Computed values

Ca2PI (R-3m) (+2.4% uniaxial strain along [11-20]) was studied in DFT-PBE, where its lattice parameter along the a axis equals 4.319 Å, its unit cell dimension c equals 22.32 Å, its density equals 3.243 g/cc, its average nearest-neighbor distance equals 2.987 Å, its shortest center-to-vertex distance in the Ca coordination polyhedron equals 2.851 Å and its d_max from Ca to its first coordination shell equals 2.886 Å. When unstrained Ca2PI (R-3m) is measured, a = 4.31 Å.

Within r²SCAN+D3(BJ), SnF4 (I4/mmm) is found to have a lattice parameter along the a axis of 4.072 Å, a unit cell dimension c of 7.702 Å, a density of 5.063 g/cc, an average nearest-neighbor distance of 1.954 Å and a d_max from F to its first coordination shell of 2.036 Å. Experiment gives it a = 4.048, c = 7.93 Å (SnF4 type) and a density of 4.78 g/cm³ (tetragonal, 298 K).

AuBSe2 (P3m1) ((0001) biaxial strain, ε = -4.5%) was studied in PBE+D3(BJ), where its lattice parameter along the a axis equals 2.923 Å, its unit cell dimension c equals 9.484 Å, its density equals 8.652 g/cc, its average nearest-neighbor distance equals 2.210 Å, its shortest center-to-vertex distance in the B coordination polyhedron equals 1.972 Å and its d_max from B to its first coordination shell equals 1.975 Å.

theta-Al2Cu (I4/mcm) (+2% biaxial strain in the (001) plane) was studied in DFT-PBEsol, where its lattice parameter along the a axis equals 6.125 Å, its unit cell dimension c equals 4.780 Å, its density equals 4.353 g/cc, its average nearest-neighbor distance equals 2.529 Å, its shortest center-to-vertex distance in the Al coordination polyhedron equals 2.598 Å and its d_max from Al to its first coordination shell equals 3.263 Å. Measurements on unstrained Al2Cu (θ, tetragonal, I4/mcm) find a density of 4.34 g/cm³. Measurements on unstrained Al2Cu (khatyrkite, I4/mcm) find a = 6.07, c = 4.89 Å (X-ray diffraction).

Hf3NbTi2C6 (C2/m) ((001) biaxial strain, ε = -0.5%) was studied in DFT-PBE, where its lattice parameter along the a axis equals 16.57 Å, its lattice parameter b equals 3.183 Å, its unit cell dimension c equals 5.543 Å, its density equals 9.609 g/cc, its average nearest-neighbor distance equals 2.233 Å and its shortest center-to-vertex distance in the Ti coordination polyhedron equals 2.199 Å.

Within DFT (LDA), Ta2SbVO10 (Pm) (at p = 10 GPa) is found to have a lattice parameter along the a axis of 6.032 Å, a lattice parameter b of 3.644 Å, a unit cell dimension c of 7.007 Å, a density of 7.511 g/cc, an average nearest-neighbor distance of 1.869 Å and a shortest center-to-vertex distance in the O coordination polyhedron of 1.769 Å.

ordered Mg0.25Zn0.75O (Pmm2) was studied in DFT-PBEsol, where its lattice parameter along the a axis equals 3.236 Å, its lattice parameter b equals 6.451 Å, its unit cell dimension c equals 4.539 Å, its density equals 4.985 g/cc, its average nearest-neighbor distance equals 1.970 Å and its shortest center-to-vertex distance in the Mg coordination polyhedron equals 1.961 Å.

Within DFT-PBE, pyrite-type tin(IV) oxide (Pa-3) (at p = 8 GPa) is found to have a lattice parameter along the a axis of 5.109 Å, a density of 7.505 g/cc and an average nearest-neighbor distance of 2.087 Å. Experiment gives SnO2 (cassiterite (rutile type), P42/mnm) at ambient pressure a density of 6.8 g/cm³.

Within DFT-r2SCAN, Al2AsN (Cm) ((010) biaxial strain, ε = -1%) is found to have a lattice parameter along the a axis of 12.76 Å, a lattice parameter b of 3.583 Å, a unit cell dimension c of 6.057 Å, a density of 3.849 g/cc, an average nearest-neighbor distance of 2.041 Å and a shortest center-to-vertex distance in the N coordination polyhedron of 1.879 Å.

Within DFT-PBEsol, LuScSi2O7 (C2) ((010) biaxial strain, ε = +1.6%) is found to have a lattice parameter along the a axis of 6.700 Å, a lattice parameter b of 8.473 Å, a unit cell dimension c of 4.777 Å, a density of 4.860 g/cc, an average nearest-neighbor distance of 1.732 Å and a shortest center-to-vertex distance in the Si coordination polyhedron of 1.641 Å.

VPt2Se6 (C2/m) ((001) biaxial strain, ε = -3%) was studied in PBE+D3(BJ), where its lattice parameter along the a axis equals 18.49 Å, its lattice parameter b equals 3.548 Å, its unit cell dimension c equals 5.361 Å, its density equals 8.640 g/cc, its average nearest-neighbor distance equals 2.499 Å and its shortest center-to-vertex distance in the Pt coordination polyhedron equals 2.497 Å.

ZrPCl (P-4m2) was studied in DFT-PBEsol, where its lattice parameter along the a axis equals 4.436 Å, its unit cell dimension c equals 6.348 Å, its density equals 4.191 g/cc, its average nearest-neighbor distance equals 2.610 Å, its shortest center-to-vertex distance in the Cl coordination polyhedron equals 2.594 Å and its d_max from Cl to its first coordination shell equals 3.233 Å.

Within PBE+U, NaPbFe2F9 (C2/c) is found to have a lattice parameter along the a axis of 7.399 Å, a lattice parameter b of 12.63 Å, a unit cell dimension c of 7.740 Å and a lattice parameter β (conventional cell) of 93.10 °. As measured, it has a = 7.308, b = 12.559, c = 7.64 Å (X-ray powder diffraction, on the paper's own axes).

An isolated sheet of SnBiSbTe4 was studied in DFT-PBEsol, where its lattice parameter along the a axis equals 4.321 Å, its average nearest-neighbor distance equals 3.053 Å and its vertical height h between the lowest and highest atoms equals 11.09 Å.

chalcopyrite InGaP2 (I-42d) (-1.5% biaxial strain in the (001) plane) was studied in DFT-PBEsol, where its lattice parameter along the a axis equals 5.582 Å, its unit cell dimension c equals 11.41 Å, its density equals 4.604 g/cc, its average nearest-neighbor distance equals 2.395 Å, its shortest center-to-vertex distance in the Ga coordination polyhedron equals 2.352 Å and its d_max from Ga to its first coordination shell equals 2.352 Å.

NaGe2N3 (Cmc21) (uniaxial strain ε = -0.75% along [010]) was studied in DFT-PBE, where its lattice parameter along the a axis equals 9.985 Å, its lattice parameter b equals 5.806 Å, its unit cell dimension c equals 5.197 Å, its density equals 4.636 g/cc, its average nearest-neighbor distance equals 1.930 Å and its shortest center-to-vertex distance in the Ge coordination polyhedron equals 1.815 Å. Experimentally, NaGe2N3 (Cmc21) has a = 9.866, b = 5.783, c = 5.122 Å (powder, time-of-flight neutron diffraction, on the paper's own axes).

MnPtPdNi (Pmmm) was studied in DFT-PBEsol, where its lattice parameter along the a axis equals 3.658 Å, its lattice parameter b equals 3.790 Å, its unit cell dimension c equals 3.817 Å, its density equals 13.03 g/cc, its average nearest-neighbor distance equals 2.633 Å and its shortest center-to-vertex distance in the Pd coordination polyhedron equals 2.633 Å.

Cu3AsP2Cl2 (Fmm2) (at 6 GPa) was studied in DFT-PBE, where its lattice parameter along the a axis equals 6.225 Å, its lattice parameter b equals 8.062 Å, its unit cell dimension c equals 11.90 Å, its density equals 4.431 g/cc, its average nearest-neighbor distance equals 2.251 Å and its shortest center-to-vertex distance in the As coordination polyhedron equals 2.295 Å.

NbSe2F (Amm2) was studied in DFT-PBEsol, where its lattice parameter along the a axis equals 4.105 Å, its lattice parameter b equals 9.919 Å, its unit cell dimension c equals 10.44 Å, its density equals 4.215 g/cc and its average nearest-neighbor distance equals 2.227 Å.

Within DFT-PBE, L10 NiPt is found to have a lattice parameter along the a axis of 2.720 Å, a unit cell dimension c of 3.624 Å, a density of 15.72 g/cc, an average nearest-neighbor distance of 2.642 Å and a d_min(Pt–any atom) of 2.642 Å.

Within DFT-PBEsol, B2 ZrRu is found to have a lattice parameter along the a axis of 3.232 Å, a density of 9.460 g/cc, an average nearest-neighbor distance of 2.799 Å, a shortest center-to-vertex distance in the Ru coordination polyhedron of 2.799 Å and a d_max from Ru to its first coordination shell of 2.799 Å. As measured, it has a = 3.25 Å (CsCl type).

Nd3Ni13C2 (P6/mmm) was studied in DFT-PBE, where its lattice parameter along the a axis equals 5.043 Å and its unit cell dimension c equals 10.72 Å.

Sr4Mn3F14 (P-62m) was studied in PBE+U, where its lattice parameter along the a axis equals 6.836 Å and its unit cell dimension c equals 7.536 Å.

Within DFT-PBEsol, ε-cobalt monosilicide ((111) biaxial strain, ε = +2.4%) is found to have a lattice parameter along the a axis of 4.433 Å, a density of 6.640 g/cc, an average nearest-neighbor distance of 2.306 Å, a shortest center-to-vertex distance in the Si coordination polyhedron of 2.269 Å, a d_max from Si to its first coordination shell of 2.790 Å and an out-of-plane strain ε_⊥ for the (111) orientation of -1.630 %. In experiments on unstrained CoSi (B20, P213), a = 4.444 Å and the density is 6.5 g/cm³.

Within DFT-PBE, ordered CuIn0.5Al0.5O2 (P-3m1) (uniaxial strain ε = +2.4% along [1-100]) is found to have a lattice parameter along the a axis of 3.160 Å, a unit cell dimension c of 11.60 Å, a density of 5.602 g/cc, an average nearest-neighbor distance of 1.914 Å, a shortest center-to-vertex distance in the O coordination polyhedron of 1.857 Å and a d_max from O to its first coordination shell of 2.067 Å.

Within DFT-PBE, orthorhombic tridymite (silicon(IV) oxide) (C2221) (uniaxial strain ε = -0.75% along [100]) is found to have a lattice parameter along the a axis of 4.996 Å, a lattice parameter b of 8.900 Å, a unit cell dimension c of 8.368 Å, a density of 2.145 g/cc, an average nearest-neighbor distance of 1.621 Å and a shortest center-to-vertex distance in the Si coordination polyhedron of 1.616 Å. Experimentally, SiO2 (C2221) has a = 5.034, b = 8.755, c = 8.212 Å (diffraction, on the paper's own axes). Experimentally, unstrained SiO2 (α-tridymite, C2221) has a density of 2.26 g/cm³ (natural mineral).

Within DFT-PBE, FeCo3B4 (Pm) (uniaxial strain ε = +1.5% along [001]) is found to have a lattice parameter along the a axis of 3.926 Å, a lattice parameter b of 3.018 Å, a unit cell dimension c of 5.291 Å, a density of 7.308 g/cc, an average nearest-neighbor distance of 1.959 Å and a shortest center-to-vertex distance in the B coordination polyhedron of 1.819 Å.

Within DFT-PBEsol, Y2Sc2AlN5 (Cm) (uniaxial strain ε = -2.4% along [100]) is found to have a lattice parameter along the a axis of 9.880 Å, a lattice parameter b of 4.640 Å, a unit cell dimension c of 7.108 Å, a density of 5.064 g/cc, an average nearest-neighbor distance of 2.124 Å and a shortest center-to-vertex distance in the Al coordination polyhedron of 1.998 Å.

NaH2AlCO5 (Imma) was studied in DFT (LDA), where its lattice parameter along the a axis equals 5.531 Å, its lattice parameter b equals 6.617 Å, its unit cell dimension c equals 10.12 Å, its density equals 2.582 g/cc and its average nearest-neighbor distance equals 1.335 Å. In experiments on it, a = 5.585, b = 6.759, c = 10.425 Å (diffraction, on the paper's own axes) and the density is 2.4 g/cm³ (dawsonite).

Within PBE+D3(BJ), NbReS2Te2 (P-6m2) (at p = 4 GPa) is found to have a lattice parameter along the a axis of 3.313 Å, a unit cell dimension c of 12.41 Å, a density of 8.424 g/cc, an average nearest-neighbor distance of 2.581 Å, a shortest center-to-vertex distance in the Re coordination polyhedron of 2.396 Å and a d_max from Re to its first coordination shell of 2.396 Å.

Within DFT-PBEsol, HfMoN2 (P3m1) is found to have a lattice parameter along the a axis of 2.939 Å, a unit cell dimension c of 17.17 Å, a density of 11.73 g/cc and an average nearest-neighbor distance of 2.209 Å.

ordered W0.5Mo0.5S1.5Te0.5 (P3m1) was studied in PBE+D3(BJ), where its lattice parameter along the a axis equals 3.232 Å, its unit cell dimension c equals 12.45 Å, its density equals 7.427 g/cc, its average nearest-neighbor distance equals 2.462 Å, its shortest center-to-vertex distance in the S coordination polyhedron equals 2.407 Å and its d_max from S to its first coordination shell equals 2.421 Å.